First-principles data

Q: What does PET-OMat-S (machine-learned potential) give for NiAs-type SnCu (P63/mmc)?
A: The volume is 19 Å³ per atom.
Measurements on it find a volume of 19.33 Å³/atom (diffraction).

Task: estimate the r2SCAN result for CuPt4 (I4/m) (+1.6% biaxial strain in the (001) plane).
Answer: lowest optical phonon at the zone centre (negative if imaginary) 95.52 cm⁻¹

Q: What does PET-MAD-S 1.6 (machine-learned potential) give for Zn2CdMg (I4/mmm, tetragonal) (on the lattice of MgAuZn2)?
A: The lowest optical phonon at the zone centre (negative if imaginary) is 123.0 cm⁻¹.

Task: estimate the rVV10 result for CdSnSe2 (P4/mmm) (on the lattice of CdPbSe2).
Answer: density of states within about 0.2 eV of the Fermi level 0.205 states/eV per atom and mean Fermi velocity 6.710 10⁵ m/s